First-principles data

beta-HgI2 (under 2 GPa) was studied in HSE06+D3, where its volume equals 35.7 Å³/atom. Measurements on HgI2 (Cmc21) at ambient pressure find a volume of 40.75 Å³/atom (diffraction).
Within GFN1-xTB (tight binding), the indium aluminum phosphide InAlP2 [P-4m2, no. 115] (+3% biaxial strain parallel to (100)) is found to have a volume of 24.7 Å³/atom.
Pd2Ba2SiGe5 [Amm2, no. 38] was studied in optB88-vdW, where its volume equals 22.8 Å³/atom.
HfZrTiTe6 [P3m1] was studied in DFT (LDA), where its volume equals 26.6 Å³/atom.
Within optB88-vdW, the strontium zinc oxide SrZnO2 [Cmcm, no. 63] is found to have a volume of 14.1 Å³/atom. As measured, SrZnO2 (Pnma) has a volume of 13.90 Å³/atom (diffraction).
SnCoCl5F [P1, no. 1] (under 2 GPa) was studied in DFT-HSE06, where its volume equals 20.8 Å³/atom.
Within DFT-r2SCAN, Zr3N2 [R-3m] (+2.4% uniaxial strain along [1-100]) is found to have a volume of 14.8 Å³/atom.
CuNCO [P21/m, no. 11] was studied in HSE06+D3, where its volume equals 14.5 Å³/atom.
the cadmium zinc selenide CdZn2Se3 [P3m1, no. 156] (under 4.5 GPa) was studied in Stillinger-Weber (force field), where its volume equals 22.8 Å³/atom.
Pd2CaPGe [I4mm, no. 107] was studied in r²SCAN+rVV10, where its volume equals 17.5 Å³/atom.
Zr2AlC MAX phase [P63/mmc] was studied in r²SCAN+SOC, where its volume equals 17.4 Å³/atom.
Within optPBE-vdW, Nb2AlSiGe [Imm2] is found to have a volume of 16.4 Å³/atom.